MACE-MPA-0 (machine-learned potential) run on V2CuS4 (space group Imm2) finished: volume per atom = 18.7 A^3/atom
PET-OMat-S (machine-learned potential) run on Ag1 Ru3 Ti4 (space group Pmmm) finished: volume per atom = 15.2 A^3/atom
MACE-MPA-0+D3(BJ) (machine-learned potential) run on BiSBr (space group P21/m), +0.8% biaxial strain in the (100) plane finished: volume per atom = 30.6 A^3/atom; vs lab value: unstrained BiSBr (Pnma): volume = 26.00 Å³/atom (diffraction)
hybrid DFT (HSE06) run on C4 Ti4 V3 Zr1 (space group R3m) finished: volume per atom = 12.6 A^3/atom
AM05 run on Ag1 Cu3 Ni2 (space group P6/mmm) finished: volume per atom = 12.7 A^3/atom
DFT (PBEsol) run on Al2 As5 B1 Ga2 (space group R3m), +1% (101̄0) biaxial strain finished: volume per atom = 21.2 A^3/atom
hybrid DFT (HSE06) run on Ag2 Ni5 (space group I4/mmm) (remark: doubtful: the cell isn't fully relaxed) finished: volume per atom = 13.0 A^3/atom
CAM-B3LYP+SOC run on Ga3AlP2Sb2 (space group R3m), +2.4% uniaxial strain along [11-20] finished: volume per atom = 24.9 A^3/atom